Simulation summary

- Cu3O4 (Fm-3m): r²SCAN largest local moment 0.20 μ_B, magnetization 0.13 T, abs((N_↑ − N_↓)/(N_↑ + N_↓)) at E_F 65 %, energy of the lowest non-ferromagnetic order relative to the ferromagnetic state 5 meV per magnetic atom
- MoMn2As2 (C2/m): r2SCAN+rVV10 (remark: the magnetic order is undecided) largest local moment 3.66 μ_B, magnetization 0.00 T, abs((N_↑ − N_↓)/(N_↑ + N_↓)) at E_F 0.00 %, energy of the lowest non-ferromagnetic order relative to the ferromagnetic state -63.4 meV per magnetic atom
- La2NiSnS6 (Cc): r2SCAN+rVV10 largest local moment 1.25 μ_B, magnetization 0.00 T, abs((N_↑ − N_↓)/(N_↑ + N_↓)) at E_F 0.00 %, energy of the lowest non-ferromagnetic order relative to the ferromagnetic state -70 meV per magnetic atom
- Cr3IrS6 (R-3): r²SCAN largest local moment 2.66 μ_B, magnetization 0.20 T, energy of the lowest non-ferromagnetic order relative to the ferromagnetic state -26 meV per magnetic atom
- Hf2NbFe (P4/nmm): r²SCAN (remark: the magnetic order is undecided) largest local moment 1.78 μ_B, magnetization 0.13 T, abs((N_↑ − N_↓)/(N_↑ + N_↓)) at E_F 7 %, energy of the lowest non-ferromagnetic order relative to the ferromagnetic state 1 meV per magnetic atom
- Cu2Ni4Se5 (P63/mmc): r2SCAN+rVV10 largest local moment 1.17 μ_B
- Li2VF6 (P4_2/mnm): r2SCAN+U (remark: the magnetic order is undecided) largest local moment 0.78 μ_B, magnetization 0.13 T, energy of the lowest non-ferromagnetic order relative to the ferromagnetic state 0.0 meV per magnetic atom
- La2CoSb3 (P6_3/mmc): r2SCAN+rVV10 (remark: the magnetic order is undecided) largest local moment 0.43 μ_B, magnetization 0.02 T, abs((N_↑ − N_↓)/(N_↑ + N_↓)) at E_F 70 %, energy of the lowest non-ferromagnetic order relative to the ferromagnetic state 2 meV per magnetic atom
- Li8Mn3Si4O15 (P2_1): r2SCAN+U largest local moment 4.08 μ_B, magnetization 0.00 T, energy of the lowest non-ferromagnetic order relative to the ferromagnetic state -6 meV per magnetic atom
- K2V3O8 (P4bm): HSE largest local moment 0.67 μ_B, magnetization 0.05 T, energy of the lowest non-ferromagnetic order relative to the ferromagnetic state 0.0 meV per magnetic atom; vs experiment: ordered moment 0.72 μB (single crystal, for V, 1.6 K, single-crystal neutron diffraction)
- MgMo2O4 (Fd-3m): r2SCAN+U largest local moment 1.75 μ_B, magnetization 0.00 T, energy of the lowest non-ferromagnetic order relative to the ferromagnetic state -217.4 meV per magnetic atom
- Sr5CoP4 (Cmmm): r²SCAN largest local moment 1.56 μ_B, magnetization 0.00 T, energy of the lowest non-ferromagnetic order relative to the ferromagnetic state -146.9 meV per magnetic atom
- VPdCuP2 (C2/m): r2SCAN+rVV10 largest local moment 1.33 μ_B, magnetization 0.00 T, abs((N_↑ − N_↓)/(N_↑ + N_↓)) at E_F 0.00 %, energy of the lowest non-ferromagnetic order relative to the ferromagnetic state -13 meV per magnetic atom
- CsRb3MgCr3Cl12 (R-3): r2SCAN+rVV10 largest local moment 3.45 μ_B, magnetization 0.28 T, energy of the lowest non-ferromagnetic order relative to the ferromagnetic state 37 meV per magnetic atom
- AgAuCF6 (P2_1): r2SCAN+rVV10 largest local moment 0.41 μ_B, magnetization 0.00 T, abs((N_↑ − N_↓)/(N_↑ + N_↓)) at E_F 59 %
- Li5Mn7O16 (P2/m): r2SCAN+U (remark: the magnetic order is undecided) largest local moment 3.33 μ_B, magnetization 0.60 T, energy of the lowest non-ferromagnetic order relative to the ferromagnetic state -7 meV per magnetic atom
- ZnNiSb2O5 (P-1): r2SCAN+U+rVV10 largest local moment 1.70 μ_B, magnetization 0.00 T
- Sc3N (P6_3/mmc): r²SCAN largest local moment 0.45 μ_B, magnetization 0.29 T, abs((N_↑ − N_↓)/(N_↑ + N_↓)) at E_F 23 %
- Mn7As3 (I4/mmm): r2SCAN+rVV10 largest local moment 3.93 μ_B, magnetization 0.00 T, abs((N_↑ − N_↓)/(N_↑ + N_↓)) at E_F 0.00 %, energy of the lowest non-ferromagnetic order relative to the ferromagnetic state -134 meV per magnetic atom
- CrMn2Pd (I-4m2): r²SCAN largest local moment 3.93 μ_B, magnetization 0.85 T, abs((N_↑ − N_↓)/(N_↑ + N_↓)) at E_F 26 %, energy of the lowest non-ferromagnetic order relative to the ferromagnetic state -474 meV per magnetic atom
- Ho4Ga2AlSi2 (Amm2): r²SCAN (remark: 4f moments left out; the magnetic order is undecided) largest local moment 0.06 μ_B, magnetization 0.00 T, abs((N_↑ − N_↓)/(N_↑ + N_↓)) at E_F 6 %, energy of the lowest non-ferromagnetic order relative to the ferromagnetic state 3 meV per magnetic atom
- Ta3Cu (Pm-3n): r²SCAN largest local moment 0.09 μ_B, magnetization 0.10 T, abs((N_↑ − N_↓)/(N_↑ + N_↓)) at E_F 15 %
- Ti2MnFeRuCu (P4/nmm): r²SCAN largest local moment 3.55 μ_B, magnetization 0.00 T, abs((N_↑ − N_↓)/(N_↑ + N_↓)) at E_F 0.00 %, energy of the lowest non-ferromagnetic order relative to the ferromagnetic state -102 meV per magnetic atom
- Y2Sc2ZrP3 (P-3m1): r2SCAN+rVV10 (remark: the magnetic order is undecided) largest local moment 0.13 μ_B, magnetization 0.06 T, abs((N_↑ − N_↓)/(N_↑ + N_↓)) at E_F 20 %
- Mn3AlAs3 (Cm): r2SCAN+rVV10 largest local moment 4.08 μ_B, magnetization 0.00 T, abs((N_↑ − N_↓)/(N_↑ + N_↓)) at E_F 0.00 %, energy of the lowest non-ferromagnetic order relative to the ferromagnetic state -103 meV per magnetic atom
- Zr4Co2In4Sn (P2/m): r²SCAN largest local moment 1.24 μ_B, magnetization 0.00 T, abs((N_↑ − N_↓)/(N_↑ + N_↓)) at E_F 0.00 %, energy of the lowest non-ferromagnetic order relative to the ferromagnetic state -57 meV per magnetic atom
- ReMnGe2 (C2/m): r²SCAN largest local moment 2.83 μ_B, magnetization 0.00 T, abs((N_↑ − N_↓)/(N_↑ + N_↓)) at E_F 0.00 %, energy of the lowest non-ferromagnetic order relative to the ferromagnetic state -56 meV per magnetic atom
- BiNbReO6 (R3): r2SCANh largest local moment 1.35 μ_B, magnetization 0.00 T, energy of the lowest non-ferromagnetic order relative to the ferromagnetic state -90 meV per magnetic atom
- FeIn2GaO6 (Pmma): r2SCAN+U+rVV10 largest local moment 3.86 μ_B, magnetization 0.00 T, energy of the lowest non-ferromagnetic order relative to the ferromagnetic state -141 meV per magnetic atom
- TiV2O6 (Fdd2): r2SCAN+U largest local moment 0.80 μ_B, magnetization 0.23 T
- CuNiHfO4 (Pc): r2SCAN+U largest local moment 1.66 μ_B, magnetization 0.03 T, energy of the lowest non-ferromagnetic order relative to the ferromagnetic state -87 meV per magnetic atom
- NbFeB2 (Amm2): GGA-PBEsol largest local moment 1.64 μ_B, magnetization 0.52 T, abs((N_↑ − N_↓)/(N_↑ + N_↓)) at E_F 29 %, energy of the lowest non-ferromagnetic order relative to the ferromagnetic state 14 meV per magnetic atom